orthorhombic perovskite YInO3, 1.5 GPa by DFT-r2SCAN => static dielectric constant 35; vs experimental value: YInO3 (P63cm) at ambient pressure: static permittivity = 10 (295 K, impedance spectroscopy)